Formula & Space group & System & Method & Remark & Highest optical phonon frequency at Γ [1/cm] & lab value \\
\hline
zincblende boron monophosphide & F4̄3m, no. 216 & -1% isotropic strain within the (110) plane & DFT (PBEsol) & without LO-TO splitting & 832 & unstrained BP (zinc blende, F-43m): highest zone-centre phonon 794 cm⁻¹ (300 K, Raman scattering) \\
MgIn2SnN4 & I-42m & - & DFT (r2SCAN) & without LO-TO splitting & 628 & - \\
Cd₂Sn₂AsBiSb₂ & C2, no. 5 & cell parameters taken from Zn₂Sn₂AsBiSb₂ & PET-MAD-S 1.6 (machine-learned potential) & without LO-TO splitting & 235 & - \\
In₂CdF₄ & I4/mmm, no. 139 & +1.2% isotropic strain within the (001) plane & DFT (LDA) & without LO-TO splitting & 375 & - \\
Cs₂SrMg₂S₄ & C2/m, no. 12 & +0.8% isotropic strain within the (001) plane & hybrid DFT (HSE06) & without LO-TO splitting & 386 & - \\
NbWSSe₃ & P3m1, no. 156 & - & r2SCAN+D3(BJ) & without LO-TO splitting & 404 & - \\
ZrHfGe2Sb2 & P4mm & - & DFT (PBEsol) & without LO-TO splitting & 219 & - \\
Mg₂SSe & I4₁/amd, no. 141 & under 2 GPa pressure & hybrid DFT (HSE06) & without LO-TO splitting & 302 & - \\
In4GaP3As2 & R3m & +1.5% uniaxial strain along [11-20] & DFT (PBEsol) & without LO-TO splitting & 324 & - \\
chalcopyrite AgGaS2 & I-42d & +1.5% uniaxial strain along [001] & WC & without LO-TO splitting & 352 & unstrained AgGaS2 (I-42d): highest zone-centre phonon 368 cm⁻¹ (a transverse E mode) \\
PbSiGe₂ & C2/m, no. 12 & [010] axis strained uniaxially by +2% & DFT (r2SCAN) & without LO-TO splitting & 372 & - \\
Al7P2As5 & R3m & - & DFT (PBEsol) & without LO-TO splitting & 448 & - \\
MgCo₂Al₃ & P4/mmm, no. 123 & - & MACE-MPA-0 (machine-learned potential) & without LO-TO splitting & 332 & - \\
WMoPt₄ & P4/mmm, no. 123 & under uniaxial strain of +2.4% in the [001] direction, other dimensions fixed & DFT (PBEsol) & without LO-TO splitting & 224 & - \\
Li₃YSc₂S₃Te₃ & P31m, no. 157 & +1.6% (101̄0) biaxial strain, out-of-plane dimension fixed & PET-OMAD-S (machine-learned potential) & without LO-TO splitting & 350 & - \\
PdMn7 & Fm-3m & - & DFT (PBEsol) & without LO-TO splitting & 340 & - \\
NaLi₃Be₂S₄ & Cm, no. 8 & under 2 GPa pressure & DFT (PBEsol) & without LO-TO splitting & 618 & - \\
SnGeTe₄ & P4̄2c, no. 112 & - & DFT (PBEsol) & without LO-TO splitting & 241 & - \\
TaNb₂Se₆H₃ & Cm, no. 8 & - & SevenNet-0+D3(BJ) (machine-learned potential) & without LO-TO splitting & 1230 & - \\
Ba₂SnGe & Amm2, no. 38 & +2.25% isotropic strain within the (001) plane & MACE-MPA-0 (machine-learned potential) & without LO-TO splitting & 137 & - \\
tetragonal scheelite bismuth orthovanadate & I4₁/a, no. 88 & under uniaxial strain of +2% in the [001] direction, other dimensions fixed & DFT (r2SCAN) & without LO-TO splitting & 818 & unstrained BiVO4 (monoclinic fergusonite-type (scheelite-derived), C2/c): highest zone-centre phonon 830 cm⁻¹ (single crystal, 300 K, Raman spectroscopy) \\
ZrAl3-type Pd3In & I4/mmm & - & hybrid DFT (HSE06) & without LO-TO splitting & 201 & - \\
InGaB2N4 & Amm2 & - & DFT (r2SCAN) & without LO-TO splitting & 944 & - \\
KInO₂ & R3̄m, no. 166 & - & DFT (r2SCAN) & without LO-TO splitting & 488 & - \\